Calculated properties

Compound, Symmetry, Case, Theory, Remark, Result, lab value
HfTi2VO8, "Cm, #8", "nitrogen replacing oxygen (N_O) (site 2 of 8), 1/32 substitution", r2SCAN meta-GGA, -, theoretical widest gap near the Fermi level 1.060 eV; theoretical gap between filled and empty levels 0.000 eV, -
SiP, P-3m1, "Sn substituting for Si, 1 in 18", HISS, -, theoretical widest gap near the Fermi level 1.182 eV; theoretical gap between filled and empty levels 1.182 eV, undoped SiP (Cmc21): band gap 1.71 eV
BaSrAg2Te2F2, "P4mm, #99", "chlorine replacing fluorine (ClF), 1/8 substitution", HSE06 hybrid DFT, -, theoretical widest gap near the Fermi level 2.253 eV; theoretical gap between filled and empty levels 2.253 eV, -
La6OsI10, P-1, -, N12-SX, -, theoretical widest gap near the Fermi level 1.442 eV; theoretical gap between filled and empty levels 0.870 eV, -
In2GaN3, "Cc, #9", "neutral nitrogen vacancy (VN) (site 2 of 3), supercell of 36 atoms", r2SCAN+rVV10, -, theoretical widest gap near the Fermi level 1.448 eV; theoretical gap between filled and empty levels 0.000 eV, -
LaScGe2O7, "C2, #5", "neutral oxygen vacancy (VO) (site 2 of 4), supercell of 33 atoms", HISS, -, theoretical widest gap near the Fermi level 5.022 eV; theoretical gap between filled and empty levels 5.022 eV, -
MnN4H8Cl2, C2/m, "neutral Mn-on-Cl antisite, 30-atom cell", DD-r2SCANH, doubtful, theoretical widest gap near the Fermi level 1.899 eV, -
Lu2O2Se, P63/mmc, -, HSE06 hybrid DFT, -, theoretical widest gap near the Fermi level 3.009 eV; theoretical gap between filled and empty levels 3.009 eV, -